Computed values

| formula | space group | experiment | theory | result |
|---|---|---|---|---|
| Cs2KCr3H12 | No. 166 | - | HSE06 | computed least direct gap 3.33 eV |
| B3 AlP | - | smallest direct gap 3.58 eV (zincblende, 300 K) | HSE06 | computed least direct gap 4.16 eV |
| Ni6CoMn8O23F | P1 | - | HSE06 | computed least direct gap 2.66 eV; energy above competing phases 48 meV/atom |
| PbTiO4 | No. 65 | - | r2SCAN+rVV10 | computed least direct gap 1.29 eV |
| TcAs4 | No. 2 | - | HSE06 | computed least direct gap 1.23 eV; computed band gap with spin-orbit coupling 0.91 eV; density 6.92 g/cm³; energy above competing phases -16 meV/atom |
| wadeite-type K2TiSi3O9 | - | - | HSE06 | computed least direct gap 5.19 eV |
| Cs2MgGe4 | No. 44 | - | HSE06 | computed least direct gap 2.20 eV; computed band gap with spin-orbit coupling 1.72 eV; density 3.29 g/cm³; energy above competing phases 68 meV/atom |
| KFeO2 | No. 33 | - | r2SCAN+U | computed least direct gap 3.09 eV |
| YAl3N4 | No. 26 | - | r2SCAN | computed least direct gap 1.21 eV |
| Ni2MoO5 | I41/amd | - | r2SCAN+U | computed least direct gap 1.65 eV; computed band gap with spin-orbit coupling 1.39 eV |
| V2O5 | Pnma | V2O5 (Pmmn): smallest direct gap 2.3 eV (powder, diffuse reflectance) | HSE06 | computed least direct gap 3.72 eV |
| LiCl | No. 220 | LiCl (rock-salt, Fm-3m): band gap 9.5 eV (approximate) | HSE06 | computed least direct gap 7.21 eV |